First-principles data

| crystal | symmetry | system | method | remark | top optical phonon [cm-1] | lab value |
|---|---|---|---|---|---|---|
| TiVW2 | P4/mmm | - | HSE06 | without LO-TO splitting | 297 | - |
| rock-salt SrO | Fm-3m | (001) plane strained biaxially by +1.6% | PBEsol | without LO-TO splitting | 231 | unstrained SrO (Fm-3m): highest zone-centre phonon 224.2 cm⁻¹ (TO mode) |
| Cd3HgSTe3 | P3m1 | - | PBEsol | without LO-TO splitting | 263 | - |
| HfTi2Al4 | I4/mmm | - | PBEsol | without LO-TO splitting | 414 | - |
| 2H-Si | - | uniaxial strain ∥ [0001]: -0.5% | PET-MAD-S 1.6 (machine-learned potential) | without LO-TO splitting | 512 | unstrained Si (4-layer polytype, P63/mmc): highest zone-centre phonon 516 cm⁻¹ (powder, Raman at room temperature) |
| BaSrAg2Ga2 | P-3m1 | - | PBEsol | without LO-TO splitting | 156 | - |
| CsGeSbCl6 | P312 | - | LDA | without LO-TO splitting | 253 | - |
| AgSnF6 | P-1 | (001) plane strained biaxially by -1.5% | r²SCAN | without LO-TO splitting | 599 | - |